Calculated properties

compound, space group, system, experiment, theory, remark, result
Hf(NMe2)4 adsorbed on bare GaAs(110), -, "coverage 0.74 per nm², intact", -, ωB97M-V//r²SCAN+rVV10, the same calculation in r2SCAN+rVV10 missed its lab check, adsorption energy E_ads (negative = exothermic) -2.22 eV
amorphous In-Ga-Zn oxide (In:Ga:Zn = 1:1:4), -, "Zn atom (bonded to 4 O; 3.62 Å from the defect) at an O vacancy (charge 0; the missing O was bonded to 4 Zn; nearest metals Zn at 1.5 Å, Zn at 1.8 Å, Zn at 1.9 Å, Zn at 3.2 Å and Zn at 3.3 Å)", -, HSE06 on r²SCAN geometries, "such values missed their lab check; a learned potential made the glass; the sign means little, as η is near 1", ⁶⁷Zn C_Q -23.0 MHz
amorphous hydrogenated silicon carbonitride (a-SiCN:H) containing 39 at.% hydrogen (Si36N22C28H54 model), -, "one Ar atom, at the bottleneck in one glass model, encircled by 12 Si, 5 C and 7 N atoms, centred 1.4 Å from the closest atom of the undistorted host, tightest contact 2.29 Å from guest Ar to host H", -, r²SCAN+rVV10, not checked against measurements; the glass is a bond-switching model, "permeation barrier (highest point on the lowest-barrier path through the glass, relative to the free gas) 1.73 eV; ETS − E_min for diffusion (TS: highest point of the easiest path through the glass, min: lowest-energy site) 1.99 eV; ZPE correction to the activation energy of permeation 0.03 eV"
β-Ga2O3, C2/m, "C on O's site next to interstitial Ga, charge +1, on the Ga site with 4 O at 1.84 to 1.87 Å and the O site with 3 Ga at 1.84 to 1.94 Å, atom: O with 4 Ga at 1.90 to 2.05 Å, 2.0 Å from the defect", -, r²SCAN ΔSCF, such values missed their lab check, O 1s core-level shift relative to the same site in the perfect crystal 0.84 eV; O 1s core-level shift with respect to the site-averaged pristine bulk value 0.62 eV; O 1s initial-state CLS vs. the equivalent site in defect-free bulk 1.03 eV; final-state contribution to the O 1s core-level shift relative to the same site in the perfect crystal -0.19 eV
gallium mononitride (GaN), -, "substitutional Na impurity at the Ga site (NaGa), charge 0, spin 1, about Cs symmetry, nucleus: N with 3 Ga at 1.94 to 1.96 Å and 1 Na at 2.25 Å, with the most spin, mean of 2 alike", -, HSE, -, p contribution to the site's PAW-sphere spin magnetisation 0.511 electrons
ScRh3, Pm-3m, -, a = 3.9 Å (diffraction), r²SCAN, -, cell length a 3.897 Å
bare W(110), -, "bis(ethylcyclopentadienyl)ruthenium adsorbed on a full inhibitor layer of pyridine (bound by pyridine → C5H4N* + ½ H2; 4.7 per nm²), less one molecule per cell,, 1.48 nm² cell", -, r²SCAN+rVV10, -, "d(C_mol···H_inh), shortest 2.55 Å; Δz of the precursor's Ru from the undisturbed layer's top heavy atom, positive above it 2.8 Å; net Bader charge of the adsorbed molecule 0.00 e"
reaction cyclo[C(CCH)CCHCHCHCH]* → cyclo[C(C)CCHCHCHCH]* + CH* on Mo(110) precovered with 10.7 O per nm², -, 1.12 nm² surface supercell, -, harmonic transition-state theory on optB88-vdW//rev-vdW-DF2, "the same calculation in rev-vdW-DF2 missed its lab check on clean surfaces' barriers; the layer rearranges into a higher form than its reference, and a lower one may exist; the layer has a lower arrangement that the search missed; the barrier may be too high, as the path starts above the reactants' lowest state", log10 k_fwd (s⁻¹) at 200 °C -1.8; log10 k_fwd (s⁻¹) at 300 °C 0.7; log10 k_fwd (s⁻¹) at 400 °C 2.5
gas-phase reaction SiH2Br2 → SiHBr2 + H, -, -, -, a collision-limit estimate on CCSD(T)//PBE0-D3(BJ), not checked against measurements, common logarithm of an upper bound on the high-pressure-limit rate constant in s⁻¹ at 200 °C -24.5; common logarithm of an upper bound on the high-pressure-limit rate constant in s⁻¹ at 300 °C -17.2; common logarithm of an upper bound on the high-pressure-limit rate constant in s⁻¹ at 400 °C -12.1
gaseous BH2(SiH3), -, name: (silyl)borane, -, B2GP-PLYP-D3(BJ)//ωB97X-D3(BJ), not checked against measurements, vertical ionization energy 10.83 eV; first adiabatic ionization energy 9.53 eV; vertical electron affinity (VEA) 0.46 eV; adiabatic electron affinity (AEA) 0.71 eV; vertical detachment energy of the anion 0.84 eV
"aqueous conversion of [Ga(NO2)(H2O)5]²⁺ (octahedral, singlet, ligand bound by 1 O) to [Ga(NO2)(H2O)5]²⁺ (octahedral, singlet, ligand bound by 1 N)", -, "ligand, in any protonation state: nitrite", -, PBE0-D3(BJ)/SMD//B3LYP-D4 with no outer waters, not checked against measurements, ΔG° at 25 °C 12.0 kJ/mol
gas-phase DEA channel H3PO3 + e⁻ → HOPHO + OH⁻, -, parent molecule: phosphonic acid, -, CCSD(T)//ωB97X-D3(BJ), not checked against measurements, thermochemical threshold at 0 K 3.33 eV
beta-trisilicon tetranitride, -, "O–O complex (ON–ON), charge 0, on the N site with 3 Si at 1.73 to 1.74 Å, atom: Si with 1 O at 1.61 Å, 2 N at 1.73 to 1.74 Å and 1 Si at 2.27 Å, 1.6 Å from the defect", -, PBEsol ΔSCF on r²SCAN geometries, such values missed their lab check; the frozen core may make Si's shifts 10 to 20% too large, Si 2p XPS chemical shift relative to the defect-free host -0.60 eV
the gas-phase dissociative ionization e⁻ + SiH3F → SiH3 + F⁺ + 2 e⁻, -, -, -, CCSD(T)//ωB97X-D3(BJ), not checked against measurements, thermochemical threshold at 0 K 23.77 eV
wurtzite-type GaN with yttrium substituted on 33.3% of the cation sites, -, "zero external stress, random alloy modelled by one Ga32Y16N48 SQS, no domain walls", -, LDA, not checked against measurements, C11 238 GPa; C12 132 GPa; C13 123 GPa; C33 214 GPa; C44 61 GPa
reaction RhCp(CO)2* + O* → RhCp(CO)* + CO2* on Rh(111) precovered with 5.1 O per nm², -, 1.57 nm² surface supercell, -, rev-vdW-DF2, "this method missed its lab check on clean surfaces' barriers; the barrier may be too high, as the path starts above the reactants' lowest state; the clean surface's cell may differ in width", "change in transition-state energy from the clean surface, with both energies relative to the gas 1.06 eV"
moly disilicide (MoSi2), #139, "C11b phase, tensile loading in the [100] direction with the other stresses relaxed, hydrostatic pressure fixed at 8 GPa, stress and strain measured from the hydrostatically loaded state", -, r²SCAN, past the first instability in r2SCAN, shortest Si–Si bond length at peak stress among bonds present in the unstrained crystal 2.49 Å; max. Si-Si interatomic distance at max. stress (zero-strain neighbor list) 2.72 Å; minimum Mo–Si distance at maximum stress among atoms that are neighbors in the unstrained crystal 2.56 Å; d_max(Mo–Si) at peak stress over pairs that are neighbors at zero strain 2.69 Å
amorphous InGaZnO4 of low density (5.53 g/cm³), -, "Zn atom (bonded to 5 O; 3.20 Å from the defect) at interstitial H (charge -1; as a hydroxyl; nearest metals In at 2.5 Å, In at 2.7 Å, Ga at 2.9 Å, In at 3.0 Å and Ga at 3.0 Å)", -, r²SCAN, "not checked against measurements; a learned potential made the glass; it may ionize in a larger cell; metals trap two of the electrons, and in HSE06 such forms are almost never as stable as charge +1; without the cell's charged background, about 0.2 eV higher per unit of positive charge; with the core hole its sign may differ", Zn 1s XPS binding energy shift (initial-state approximation) referenced to the mean of all Zn sites in the defect-free film -0.10 eV; initial-state zinc 1s core-electron binding energy minus that of the same atom without the defect 0.13 eV
AlH2(N(CH3)2)(a) → AlH2(a) + N(CH3)2(a) on mixed Al/Rh-terminated RhAl (110), -, -, -, harmonic transition-state theory on rev-vdW-DF2, this method missed its lab check on barriers, "log10 k_fwd (s⁻¹) at 200 °C 2.0; log10 k_fwd (s⁻¹) at 300 °C 3.5; log10 k_fwd (s⁻¹) at 400 °C 4.6; lg(k_rev/s⁻¹) at 300 °C, site-normalised, unit coverages 10.8; common logarithm of the reaction probability per molecule striking the surface from the gas at 300 °C 0.0"
equilibrium [BF3(H2O)](aq) + F⁻(aq) ⇌ [BF4]⁻(aq) + H2O, -, -, -, ωB97M-V/SMD//B3LYP-D4 with no outer waters, this method missed its lab check; the method's mean absolute error on like measurements is 8.1 log units, log₁₀ K_bind (25 °C) 24.6; standard-state reaction Gibbs free energy (25 °C) -140.2 kJ/mol
tungsten monocarbide (WC), #187, "O at an interstitial site (O_i), most stable position, O coordination: 3 W + 6 C, O source: O2(g)", -, RPBE on rescaled r²SCAN geometries, not checked against measurements, solution energy without ZPE correction 2.49 eV; ΔE_sol (with r2SCAN ZPE correction) 2.58 eV
Sc-substituted polar orthorhombic Hf0.5Zr0.5O2 with Sc on 12.5% of cation sites and 3.12% of the O sites vacant to compensate it, -, "zero pressure, one Hf14Zr14Sc4O62 SQS", -, r²SCAN, -, "average low-frequency dielectric constant at constant strain 27.1; static dielectric tensor component ε11 at fixed strain, with 1 along the long axis a 20.5; static dielectric constant along b at fixed strain 25.5; static dielectric tensor component ε33 at fixed strain, with 3 along the polar axis c 35.4"
trimethylindium adsorbed on clean Cu2O(111), -, "adsorbed without dissociation, 0.81/nm²", -, ωB97M-V//r²SCAN+rVV10, "not checked against measurements; partly dissociated, with a bond stretched by over 18%; the surface is metastable, as it has a lower form", adsorption energy E_ads (negative = exothermic) -2.23 eV
second transition state in the aqueous oxidation of the Si-Si bond of SiF3-SiH3 (a cluster model of silicon) by HO2⁻, -, "3 further explicit waters, etchant at 1 mol/L, multistep oxidation; at this point: 2 H transfers", -, B3LYP-D4/C-PCM, -, distance between the central Si and the leaving Si 2.347 Å; imag. freq. (abs. value) 695 cm⁻¹